β-PbO2 was studied in vdW-DF-cx, where its volume equals 14 Å³ per atom. Experiment gives it a volume of 13.88 Å³/atom (diffraction).